Computed values

beta′-TiCu4 by HSE06 (remark: doubtful: it includes the strain energy of another functional's geometry) -> formation enthalpy -0.03 eV/atom [experiment: TiCu4 (Pnma): formation enthalpy = -27.65 kJ/mol (calorimetry)]
rhombohedral MgCdZn3S5 [R3m] by TASK -> m_h* (harmonic average over directions) 0.683 m_e
trigonal ZrSnPtS6 [P3m1], strained +2.25% in shear between [11-20] and [1-100] by PET-MAD-S 1.6+D3(BJ) (machine-learned potential) -> lowest optical phonon frequency at Γ (imaginary shown as negative) 27.58 1/cm
GaAl4N2As3 [R3m] by r²SCAN+SOC -> V/N 17.5 Å³ per atom